First-principles data

α-cobalt (P6<sub>3</sub>/mmc, No. 194)
functional: r²SCAN
V/N: 11 A^3/atom
observed: volume = 11.08 Å³/atom (diffraction)